Computed values

| Crystal | Space group | Case | Functional | Remark | Result | experimental value |
|---|---|---|---|---|---|---|
| D022 Al3Ta | - | - | HSEsol | - | cell volume per atom 15.4 Å^3/atom | volume 15.75 Å³/atom (293 K, diffraction) |
| InPS4 | I-4, tetragonal | - | optB86b-vdW | - | cell volume per atom 24.1 Å^3/atom | volume 23.87 Å³/atom (diffraction) |
| BaNaO9P3 | P212121, orthorhombic | - | RPBE | - | cell volume per atom 15.7 Å^3/atom | volume 14.02 Å³/atom (diffraction) |
| chalcopyrite AgGaSe2 | I-42d, tetragonal | - | PBE | - | a-axis length 6.046 angstrom; unit-cell parameter c 11.263 angstrom | a = 5.985, c = 10.9 Å (chalcopyrite, 298 K) |
| I5Nb | P-1, triclinic | based on the r²SCAN-rVV10 crystal structure | G0W0@r²SCAN | - | calculated band-gap energy 1.53 eV | I5Nb (phase not stated): band gap 1.0 eV |
| CeN | Fm-3m | - | r2SCAN | - | magnetic moment per atom 0.36 Bohr magnetons per atom | - |
| KLuW2O8 | C2/c | - | r2SCAN | - | heat of formation -2.76 eV atom⁻¹ | - |
| Co3Sn2S2 | R-3m | - | rev-vdW-DF2 | - | longitudinal sound velocity 5.09 km/s; transverse sound speed cT 2.86 km/s; Debye temperature θD 380 K | - |
| SrTa2O6 | Pnma | - | vdW-DF3-opt2 | - | a-axis length 11.064 angstrom; unit-cell parameter b 7.644 angstrom; unit-cell parameter c 5.613 angstrom | a = 11.013, b = 7.632, c = 5.621 Å (diffraction, on the paper's own axes) |
| NaCl-type CsF | - | - | HSE06 | - | heat of formation -2.70 eV atom⁻¹ | formation enthalpy -530.8 kJ/mol (B1, 298 K) |
| KNb3O8 | Cmcm, orthorhombic | - | r²SCAN, harmonic | without LO-TO splitting | top zone-centre optical mode 993 1/cm | - |
| wurtzite-stannite CdCu2GeS4 | - | - | LDA | - | a-axis length 7.548 angstrom; unit-cell parameter b 6.423 angstrom; unit-cell parameter c 6.182 angstrom | a = 7.692, b = 6.555, c = 6.299 Å (diffraction, on the paper's own axes) |